Simulation summary

compound  symmetry  system  observed  method  remark  magnetic moment per atom [μB/atom]
nickel metasilicate  R-3  -  -  r2SCAN+SOC  -  0.40
Br5 Cs2 Mo1 O1  I4mm  +3% biaxial strain in the (001) plane  -  PBEsol+SOC  -  0.11
Ba2Cu2CoO2S2  I4/mmm  at 3 GPa  -  HSE06  -  0.30
PdNi2Al  P4/mmm  -  -  rMS-RPBEl  -  0.22
Heusler TiCo2Ge  -  on the lattice of TiCo2Si  unstrained TiCo2Ge (L2_1, Fm-3m): saturation moment per atom 0.485 μB  PBEsol+SOC  -  0.48
Co1 Mg1 O2  P4/mmm  -  -  r2SCAN  not the ground state; doubtful: the run may have ended in a false, metastable or unconverged electronic or spin state  0.70
cobalt(II) metasilicate  Pmma  -  -  r2SCAN+rVV10  -  0.60
In1 O2 V1  R-3m  -  -  WC  -  0.43
Bi2 Eu1 Mn2  P-3m1  -  -  r2SCAN+SOC  not the ground state  3.26
iron orthovanadate  F222  on the lattice of FeNbO4  -  r2SCAN+rVV10  -  0.00
Co2 Fe1 N1 Pt1  P4/mmm  -  -  r2SCAN+rVV10  -  1.31
Ru4 V3 Zr1  P4/mmm  -  -  PBEsol  -  0.23
K1 Se2 Sm1  R-3m  -  -  r2SCAN+SOC  -  1.25
WVS3Se  P3m1  +1.5% biaxial strain in the (0001) plane  -  LDA  -  0.11
TiCo4Cu3  I4/mmm  on the lattice of TiCo4Al3  -  PBEsol  -  0.38
Cl3 K1 V1  P63/mmc  -  -  mBEEF  not the ground state  0.60
Li1 S2 Sm1  R-3m  +1.12% shear strain between [0001] and [11-20]  -  HISS  -  1.25
Mn1 Sn1 Zn1  P4/nmm  -  -  PBEsol+SOC  not the ground state  0.95
Co1 Fe1 Ni2  P4/mmm  +2% biaxial strain in the (001) plane, other dimensions held  -  HSE06  -  1.64
Mn2FeMoO6  R3  -  -  PBEsol  doubtful  0.97
SrFe2O6  P-31m  -  -  mBJ  not the ground state  0.67
dimanganese nitride  Pnnm  -  -  r2SCAN  -  1.67
AgCo2BO4  I-42m  -  -  PBEsol  not the ground state  0.75
Ge1 Mn3  Fm-3m  -  Ge1 Mn3 (D0_22, I4/mmm): saturation moment per atom 0.23 μB (298 K, composition Mn3.4Ge)  PBEsol  doubtful  0.26
L10 CoPt  -  -2% uniaxial strain along [001]  unstrained CoPt (P4/mmm): net moment 1.2 μB/atom  r2SCAN  -  1.22
Na2MoBr6  R-3  -1.5% uniaxial strain along [11-20]  -  r2SCAN+rVV10  -  0.22
Co2 In3 Nb3  P-62m  -  -  PBEsol  -  0.23
stannite-type Cu2CoGeSe4  -  -  -  vdW-DF-cx  -  0.00
Mn2PtGe  P4/mmm  -  -  r2SCAN  -  1.97
TaVPt6  Cmmm  -  -  TM  -  0.11
Al2 Mn1  P4/mmm  on the lattice of MnGa2  -  rSCAN  -  0.61
Al1 Co2 Cu1 Pt2  P4mm  -  -  OFR2  -  0.54